When tetragonal strontium aluminum zirconium oxide SrAl2ZrO6 [I-42m] is calculated with DFT-r2SCAN, the volume is 10.1 Å³/atom. When a sheet of NbSe2 (+1% biaxial strain in its plane) is calculated with PET-MAD-S 1.6 (machine-learned potential) (remark: without LO-TO splitting), the top optical phonon is 274 cm-1. We ran CHGNet 0.3.0 (machine-learned potential) on gallium monoarsenide (+2% biaxial strain in the (110) plane) and found that its volume is 24.3 Å³/atom. Measurements on unstrained GaAs (F-43m) find a volume of 22.59 Å³/atom (diffraction). When trigonal InGa3Se2S2 [P3m1] (+2.4% biaxial strain in the (10-10) plane) is calculated with PBE+D3(BJ), the mean electron mass is 0.16 m_e. When hexagonal AgCu2Sn intermetallic [P-6m2] (-0.8% biaxial strain in the (0001) plane) is calculated with DFT-r2SCAN, the lattice constant a is 4.084 Å, the lattice constant c is 4.877 Å, the density is 8.335 g/cm³, the mean distance to the nearest neighbour is 2.544 Å, the shortest distance from Cu to its first shell of neighbours is 2.433 Å and the longest distance from Cu to its first shell of neighbours is 2.656 Å. We ran HSE06@PBE on rhombohedral yttrium indium aluminum oxide YInAl2O6 [R32] and found that its theoretical band gap is 3.78 eV. We ran DFT-PBEsol on cubic Cu2NiAl intermetallic [F-43m] and found that its density of states within about 0.2 eV of the Fermi level is 0.414 states/eV per atom and its mean Fermi velocity is 7.921 10⁵ m/s. We ran DFT (LDA) on In2GaSe2S [Cm] (+2.4% biaxial strain in the (100) plane) and found that its theoretical band gap is 0.35 eV. We ran DFT-PBEsol on tetragonal rubidium copper titanium nitride RbCuTiN2 [P-4m2] (+0.75% uniaxial strain along [001]) (remark: doubtful) and found that its uniaxial stress, positive in tension is 0.991 GPa. When tetragonal magnesium cadmium zinc telluride MgCd2ZnTe4 [I-4] is calculated with DFT-PBE, the bulk modulus is 37 GPa. We ran DFT-r2SCAN on monoclinic magnesium cadmium zinc oxide MgCd2Zn3O6 [Cm] (at 15 GPa) and found that its volume is 12.0 Å³/atom. We ran DFT-r2SCAN on monoclinic TaNbAl6 intermetallic [C2/m] (+2.4% uniaxial strain along [001], other dimensions held) and found that its density of states within about 0.4 eV of the Fermi level is 0.147 states/eV per atom, its energy relative to the unstrained cell is 7.773 meV/atom and its uniaxial stress, positive in tension is 6.506 GPa. We ran DFT-PBEsol on tetragonal mercury lead sulfide HgPbS2 [P4/mmm] and found that its lowest optical phonon at the zone centre (negative if imaginary) is 31.27 cm⁻¹. When Ru3Co3Al2 [P-6m2] is calculated with SevenNet-l3i5 (machine-learned potential), the bulk modulus is 211 GPa. When cubic HfW intermetallic [Pm-3m] (+0.8% biaxial strain in the (110) plane) is calculated with PET-OMAD-S (machine-learned potential), the lowest optical phonon at the zone centre (negative if imaginary) is 161.6 cm⁻¹. When tetragonal titanium tungsten oxide TiWO5 [I4mm] is calculated with DFT-PBE (remark: doubtful), the mean electron mass is 0.39 m_e. When tetragonal calcium aluminum tantalum oxide Ca2AlTaO6 [P4/mmm] is calculated with DFT-PBE, the theoretical band gap is 1.83 eV. When gamma-copper monochloride (-1% uniaxial strain along [001]) is calculated with PBE+D4, the energy relative to the unstrained cell is 0.089 meV/atom and the uniaxial stress, positive in tension is -0.119 GPa. When hexagonal zinc monoselenide [P6_222] is calculated with Stillinger-Weber (force field) (remark: without LO-TO splitting), the top optical phonon is 281 cm-1. In experiments on ZnSe (zinc blende, F-43m), the highest zone-centre phonon is 205 cm⁻¹ (powder, 300 K, Raman scattering). We ran PBE+D3(BJ) on demicheleite-(Br) (bismuth thiobromide) (+2.4% uniaxial strain along [001]) and found that its volume is 27.0 Å³/atom. Experiment gives unstrained BiSBr (Pnma) a volume of 26.00 Å³/atom (diffraction). When an isolated sheet of RuPO3 is calculated with DFT-r2SCAN, the theoretical band gap is 0.35 eV. We ran PBE+D3(BJ) on VPtTe4 [P2/m] and found that its net moment is 0.27 μB/atom. When hexagonal potassium sodium sulfide K5NaS3 [P-62m] is calculated with DFT-r2SCAN, the theoretical band gap is 1.89 eV. We ran DFT-PBEsol on C40 chromium disilicide [P6_222] (at 1.5 GPa) (remark: without LO-TO splitting) and found that its top optical phonon is 489 cm-1. Experiment gives CrSi2 (P6422) at ambient pressure a highest zone-centre phonon of 456 cm⁻¹ (single crystal, 295 K, circularly polarised Raman). We ran DFT-PBEsol on rhombohedral AlBN2 [R3m] and found that its static permittivity is 10.1. We ran DFT-PBE on CrMn2BSi [I4/mcm] and found that its energy of formation is -0.12 eV/atom. When wurtzite aluminium antimonide [P6_3mc] (-2.25% uniaxial strain along [0001]) is calculated with PET-OMat-S (machine-learned potential), the lowest optical phonon at the zone centre (negative if imaginary) is 45.73 cm⁻¹. We ran revPBE on antiperovskite Sc3AlC and found that its lowest optical phonon at the zone centre (negative if imaginary) is 188.5 cm⁻¹. We ran DFT-PBE on an isolated sheet of titanium vanadium oxide TiVO4 and found that its work function is 6.37 eV. We ran HSE03 on an isolated sheet of cobalt iridium chloride CoIrCl6 and found that its ionization energy is 7.29 eV. When fluorite-type SrCl2 [Fm-3m] is calculated with DFT-PBE, the hole mass (harmonic mean over directions) is 1.114 m_e. We ran DFT-PBE on cinnabar-type mercury(II) telluride and found that its elastic constant C44 is 11.54 GPa, its longitudinal speed of sound in a polycrystal is 1.601 km/s, its transverse speed of sound in a polycrystal is 0.970 km/s and its elastic Debye temperature is 98.72 K. In experiments on HgTe (F-43m), the longitudinal speed of sound is 2.76 km/s (298 K) and the Debye temperature is 141.5 K.